## V7W2Mo2 (C2/m), (001) surface, 11.4 Å film
r2SCAN results
surface energy per unit area: 3.06 J m⁻²

## epsilon-indium monoselenide
HSE06@PBE results
calculated Eg^dir: 1.021 eV
experiment: band gap 1.31 eV (4 K, near-band-edge photoluminescence peak)

## monoclinic RuCa₂Si₂ (C2/m), (010) slab, slab thickness = 4.3 Å
HSE06 results
remark: doubtful: it includes the strain energy of another functional's geometry
surface energy per unit area: 1.19 J m⁻²

## rhombohedral Hf₂Te₃ (R3̄), neutral point defect V_{Hf} (7-fold site), 30-site supercell
r2SCAN results
electronic DOS in a window of about ±0.4 eV centered on the Fermi energy: 0.381 states/eV per atom